Computed values

AlScIn2O6 (P4/mmm) by MACE-MPA-0 (machine-learned potential) (remark: without LO-TO splitting) → highest-frequency Γ mode without LO–TO splitting 757 cm-1
Sr7CaHf8O24 (Pm-3m) by MACE-MPA-0 (machine-learned potential) (remark: without LO-TO splitting) → highest-frequency Γ mode without LO–TO splitting 836 cm-1
chalcopyrite copper indium diselenide, under 2 GPa by r²SCAN (remark: without LO-TO splitting) → highest-frequency Γ mode without LO–TO splitting 222 cm-1 [experimental value: CuInSe2 (I-42d) at ambient pressure: highest zone-centre phonon 212 cm⁻¹ (unpolarised far-infrared reflectivity)]
arsenic selenide, nanosheet, biaxially strained in plane by +2.4% by LDA (remark: without LO-TO splitting) → highest-frequency Γ mode without LO–TO splitting 293 cm-1
quartz (silicon dioxide) (P3_121), +1.5% isotropic strain within the (0001) plane by GGA-PBEsol (remark: without LO-TO splitting) → highest-frequency Γ mode without LO–TO splitting 1145 cm-1 [experimental value: unstrained SiO2 (P3221): highest zone-centre phonon 1157 cm⁻¹ (1.5 K, infrared reflectivity fit)]
alpha-quartz GeO2 (P3121) by GGA-PBEsol (remark: without LO-TO splitting) → highest-frequency Γ mode without LO–TO splitting 902 cm-1 [experimental value: highest zone-centre phonon 960 cm⁻¹ (Raman)]
ordered Ba0.5Sr0.5Hf0.5Ti0.5O3 (F-43m) by GGA-PBEsol (remark: without LO-TO splitting) → highest-frequency Γ mode without LO–TO splitting 815 cm-1
periclase (magnesia) by GGA-PBEsol (remark: without LO-TO splitting) → highest-frequency Γ mode without LO–TO splitting 393 cm-1 [experimental value: highest zone-centre phonon 401 cm⁻¹ (rocksalt, powder, IR absorption)]
Ti2BaKO6 (P4/mmm) by SevenNet-0 (machine-learned potential) (remark: without LO-TO splitting) → highest-frequency Γ mode without LO–TO splitting 548 cm-1
epsilon-indium monoselenide, (0001) plane strained biaxially by +2%, remaining dimensions unchanged by PET-OMAD-S+D3(BJ) (machine-learned potential) (remark: without LO-TO splitting) → highest-frequency Γ mode without LO–TO splitting 218 cm-1 [experimental value: unstrained InSe (P-6m2): highest zone-centre phonon 226 cm⁻¹ (Raman scattering)]
ordered GaP0.5As0.5 (P3m1) by GGA-PBEsol (remark: without LO-TO splitting) → highest-frequency Γ mode without LO–TO splitting 350 cm-1
isoferroplatinum (FePt3) by PET-OMat-S (machine-learned potential) (remark: not the ground state; without LO-TO splitting) → highest-frequency Γ mode without LO–TO splitting 180 cm-1
rock-salt TiC (Fm-3m) by optB86b-vdW (remark: without LO-TO splitting) → highest-frequency Γ mode without LO–TO splitting 526 cm-1
CoTi (Pm-3m), -3% isotropic strain within the (001) plane by GGA-PBEsol (remark: not the ground state; without LO-TO splitting) → highest-frequency Γ mode without LO–TO splitting 238 cm-1
ordered In0.25Ga0.25Al0.5N (I-4), +2.4% uniaxial deformation along [100], cell otherwise fixed by LDA (remark: without LO-TO splitting) → highest-frequency Γ mode without LO–TO splitting 696 cm-1
ordered Ta0.75Nb0.25C (Pm-3m), +2.4% isotropic strain within the (001) plane by SevenNet-l3i5 (machine-learned potential) (remark: without LO-TO splitting) → highest-frequency Γ mode without LO–TO splitting 546 cm-1